First-principles data

At the HSE06 level, Ti2TaBi (space group #123) shows a calculated bandgap of 0.00 eV. At the r²SCAN level, Ga4AlAs3Sb2 (space group #160) (+2.4% biaxial strain parallel to (10-10)) shows a calculated bandgap of 0.00 eV. At the rVV10 level, TiCl2 (space group #160) shows a calculated bandgap of 0.76 eV. At the HSE06 level, Y4NiCu3 (space group #123) (fixed Sc4NiCu3 cell) shows a calculated bandgap of 0.00 eV. According to HSE06, RuGaGe (space group #216) has a calculated bandgap of 0.00 eV. At the HSE06 level, PbMgCd2TeSSe2 (space group #1) shows a calculated bandgap of 2.14 eV. At the PBE0 level, HfAuIn (space group #216) shows a calculated bandgap of 1.24 eV. At the HSE06 level, BaS3 (space group #41) (uniaxial strain ∥ [010]: +2.4%) shows a calculated bandgap of 2.20 eV. In the lab, BaS3 (P-421m) shows a band gap of 2.6 eV (film, 295 K, optical transmission). According to DSH, Cs2LiRhF6 (space group P-3m1) has a calculated bandgap of 8.95 eV. According to r²SCAN+SOC, PtMnTe4 (space group #10) (remark: not the ground state) has a calculated bandgap of 0.00 eV. According to HSE06, ordered Mg0.2Zn0.8O (space group #12) has a calculated bandgap of 3.20 eV. When Mg0.2Zn0.8O (wurtzite, P63mc) is measured, the band gap is 3.58 eV (film, 300 K, UV-Vis transmittance and reflectance). According to OFR2, Y4AsBiSb2 (space group #65) (-1.2% biaxial strain parallel to (001)) has a calculated bandgap of 0.00 eV. According to HSEsol, LiCuInAlTe4 (space group #82) (uniaxial strain ∥ [110]: +1%) has a calculated bandgap of 2.01 eV. According to GW (G0W0@r²SCAN), Zn2InGa3O8 (space group #166) has a calculated bandgap of 4.06 eV. At the PBEsol+DMFT level, MnGa4 (space group #229) (P = 4 GPa) shows a calculated bandgap of 0.00 eV. As measured, MnGa4 (Im-3m) at ambient pressure has a band gap of 0 eV (a metal, no gap). At the LAK level, Ta3MoW4 (space group #123) shows a calculated bandgap of 0.00 eV.